α-germanium monoselenide (space group Pnma), atomically thin sheet, 2-layer slab | HSE06@PBE | electron affinity (EA): 3.30 eV [measured: GeSe (Pnma): electron affinity 4.27 eV (ionisation energy less the band gap)]
geikielite (MgTiO3) (space group R-3), (0001) surface, 13.9 Å film | r2SCAN+rVV10 | electron affinity (EA): 1.98 eV
9R-zinc(II) sulfide(11-20) surface, 3.8-Å-thick slab | PBE | electron affinity (EA): 3.23 eV [measured: ZnS (phase not stated): electron affinity 3.9 eV (300 K)]
InAs (indium(III) arsenide), (110)-cut slab, approx. thickness 9 Å, Sb instead of the outermost As | PBE0@PBE | electron affinity (EA): 3.26 eV